[r2SCAN] CaMg2WO6 (space group R3): shear modulus = 68.0 GPa, Young's modulus = 175 GPa, Poisson ratio = 0.28, density = 5.33 g/cm³, hydrostatic bulk modulus = 134 GPa, universal anisotropy index = 0.39
[r2SCAN+rVV10] triclinic potassium sodium manganese selenide (KNaMnSe3) (space group #2): field gradient Vzz (K) = -0.78 ×10²¹ V/m², field gradient's asymmetry (K) = 0.11, quadrupole coupling size (K) = 1.14 MHz, highest NQR line (K) = 0.572 MHz, field gradient Vzz (Na) = -0.63 ×10²¹ V/m², field gradient's asymmetry (Na) = 0.82
[r2SCAN+rVV10] triclinic Zn2P2S6 (space group #2): electrons per atom (filled shells, Zn 3d) = 10, band centre from the valence band top (filled shells, Zn 3d) = -6.37 eV, electrons per atom (filled shells, P 3p) = 2.9, electrons per atom (filled shells, S 3p) = 4.7, band centre from the valence band top (filled shells, S 3p) = -2.63 eV
[r2SCAN+U] tetragonal Cs2UOBr5 (space group #107): largest spin moment within a sphere = 0.80 μB
[r2SCAN] CoRh2Se2 (space group Ibam): mean Bader basin volume (Co) = 10.3 Å³, mean Bader basin volume (Rh) = 15.4 Å³, mean Bader basin volume (Se) = 17.0 Å³
[r2SCAN + spin-orbit coupling] Fr2LiPS4 (space group Fddd): valence spin splitting = 0.00 meV, valence spin splitting coefficient α = 0.00 eV Å, conduction spin splitting = 0.00 meV, conduction spin splitting coefficient α = 0.00 eV Å
[r2SCAN] rhombohedral WPd2Cu intermetallic (space group #160): field gradient Vzz (W) = 7.58 ×10²¹ V/m², field gradient's asymmetry (W) = 0.00, field gradient Vzz (Cu) = -0.09 ×10²¹ V/m², field gradient's asymmetry (Cu) = 0.00, quadrupole coupling size (Cu) = 0.488 MHz, highest NQR line (Cu) = 0.244 MHz
[r2SCAN] GaAlS3 (space group Pnma): volume = 20.9 Å³ per atom
[r2SCAN] hexagonal Ta2VMn3 intermetallic (space group #194): states at the Fermi level per eV per atom of its element (Ta 5d) = 0.79, states at the Fermi level per eV per atom of its element (V 3d) = 0.75, states at the Fermi level per eV per atom of its element (Mn 3d) = 0.68
[r2SCAN+U] yaroshevskite (Cu9V4O18Cl2): volume = 13.4 Å³ per atom; vs experiment: volume = 13.40 Å³/atom (diffraction)
[r2SCAN+rVV10] Ca3CdCl8 (space group R-3m): nearest neighbours (Cd–Cl) = 2.66 Å, nearest neighbours (Ca–Cl) = 2.71 Å
[r2SCAN+rVV10] 1T-MnSe2 (space group P-3m1): shear modulus = 20.9 GPa, Young's modulus = 53.2 GPa, Poisson ratio = 0.27, density = 5.66 g/cm³, hydrostatic bulk modulus = 33.3 GPa, universal anisotropy index = 2.8; vs experiment: MnSe2 (Pa-3): bulk modulus = 56.1 GPa (powder, synchrotron X-ray diffraction in a diamond-anvil cell)
[HSE06] tetragonal copper magnesium zinc oxide (CuMg6ZnO8) (space group #123): sizes of the largest moments within atomic spheres (Cu) = 0.77 μB
[r2SCAN+rVV10] CePtBr6 (space group C2/m): nearest neighbours (Pt–Br) = 2.46 Å, nearest neighbours (Ce–Br) = 2.69 Å
[r2SCAN] Ru3AuAl4 (space group Pmmm): interband ε2 (0.5 eV) = 23, interband ε2 (0.75 eV) = 18, interband ε2 (1 eV) = 13, interband ε2 (1.25 eV) = 13, interband ε2 (1.5 eV) = 12, interband ε2 (2 eV) = 16
[r2SCAN] K2NiF4-type K2ZnF4: electron effective mass = 0.53 electron masses